First-principles data

formula & space group & case & method & remark & result & experiment \\
\hline
ZnGeN2 & R3m & - & PET-OMat-S (machine-learned potential) & - & cell volume per atom 11.9 Å3/atom & ZnGeN2 (Pna21): volume = 11.40 Å³/atom (diffraction) \\
rhombohedral Y₂Sc₅N₇ & R-3m & -0.75% biaxial strain in the (0001) plane & PET-OMAD-S (machine-learned potential) & - & total energy per atom referenced to zero strain 1.893 meV atom⁻¹; half-trace of the in-plane stress tensor (compression negative) -3.414 GPa & - \\
orthorhombic Zr₂WVO₈ & Cmmm & -1.5% biaxial strain in the (001) plane & DFT (r2SCAN) & - & lattice constant a 6.619 Å; cell length b 6.695 Å; unit-cell edge length c 6.398 Å; ρ 6.386 g/cm^3; mean nearest-neighbour (NN) spacing 1.966 Å; min. V–1NN distance 1.999 Å & - \\
orthorhombic MoSnS₄ & Cmmm & - & DFT (r2SCAN) & - & density of states N(E) averaged over approximately E_F ± 0.2 eV 0.439 states/eV per atom & - \\
α-B & R-3m & - & DFT (LDA) & - & cell volume per atom 7.0 Å3/atom & volume = 7.32 Å³/atom (diffraction) \\
hexagonal VRuSi & P-62m & - & vdW-DF-C09 & - & density of states N(E) averaged over approximately E_F ± 0.2 eV 1.129 states/eV per atom; spin polarization P close to the Fermi level 18.47 %; largest on-site spin moment 0.584 Bohr magnetons & - \\
trigonal ordered In₀.₅Al₀.₅P₀.₅As₀.₅ & P3m1 & +1% biaxial strain in the (0001) plane & SevenNet-0+D3(BJ) (machine-learned potential) & without LO-TO splitting & highest phonon wavenumber at q = 0 (without LO–TO splitting) 398 cm-1 & - \\
tetragonal ordered W₀.₇₅Mo₀.₂₅O₃ & P4mm & at 12 GPa & DFT-PBEsol & - & cell volume per atom 13.1 Å3/atom & - \\
tetragonal AlTaO₄ & I4₁md & - & DFT (r2SCAN) & doubtful: it includes the strain energy of another functional's geometry & relative energy vs. the C2/m polymorph 33.34 meV atom⁻¹ & - \\
wurtzite GaN & P63mc & - & PBE+D3(BJ) & - & cell volume per atom 11.9 Å3/atom & volume = 11.52 Å³/atom (diffraction) \\
monoclinic ZrPtS₄ & P2/m & - & GW (G0W0 from PBE) & - & computed direct band gap 1.641 eV & - \\
tetragonal ordered SrZr₀.₅Ti₀.₅O₃ & P4/mmm & at 10 GPa & DFT (LDA) & - & m_h* (harmonic average over directions) 1.189 m₀ & - \\